crystal	space group	case	method	result	experimental value
CaSb2O6	P4_2/mnm	-	GGA-PBE	net spin moment 0.00 μ_B/atom	-
Gd2LuSi2H4	Cmmm	-	r²SCAN	E_form -0.73 eV per atom	-
NaNiZr2F11	C2/m	-	GGA-PBE	net spin moment 0.00 μ_B/atom	-
RbTaF6	P6_3/mmc	-	r²SCAN	crystal density 3.02 g/cm^3; cohesive energy 5.24 eV per atom	-
InTaF6	Fm-3m	-	r²SCAN	crystal density 3.31 g/cm^3; cohesive energy 5.06 eV per atom	-
Rb4Fe5O10	I-4	-	r2SCAN+U	E_form -1.63 eV per atom	-
SrZrF6	Cmme	gap: HSE06, wavelength: 589, thickness: 500	r2SCAN with independent particles and HSE06's gap, at 589 nm	sub-direct-gap refractive index n(589 nm) 1.54; refractive-index anisotropy Δn at 589 nm (when below the direct energy gap) 0.021	-
Ba2CrOsO6	P6_3/mmc	-	r2SCAN+U	largest atomic magnetic moment 2.32 Bohr magnetons; saturation magnetic polarisation Js 0.00 T; energy by which FM order is favored over the best competing order -159 meV per magnetic atom	-
ZnBe2N2	I4/mmm	-	r2SCAN+rVV10	E_form -0.82 eV per atom	-
RbAuCl4	C2/c	-	HSE06 with spin-orbit coupling	calculated E_gap 3.16 eV	optical gap = 2.37 eV (layered ABX4 type, monoclinic, powder absorption spectroscopy)
CuVBr4	Cmcm	-	r2SCAN+U+rVV10	crystal density 4.90 g/cm^3	-
Ba3Yb2O5Te	P4/mmm	-	the free ion's multiplets	theoretical free-ion effective moment per f ion at 300 K 4.5 Bohr magnetons	-
Li4MgTe3	P-43m	-	r2SCAN+rVV10	net spin moment 0.00 μ_B/atom	-
Ta2Nb2BeB3	Pmm2	-	r²SCAN	crystal density 10.46 g/cm^3; decomposition energy ΔEd (compound minus competing phases) -15 meV/atom; cohesive energy 7.13 eV per atom; density of states at the Fermi energy 0.22 per eV per atom	-
LiMnCl4	Fdd2	-	r2SCAN+U+rVV10	E_form -1.51 eV per atom	-
PaSi3	Pm-3m	-	r²SCAN	modulus of rigidity (G) 89 GPa; Young's modulus E 216 GPa	-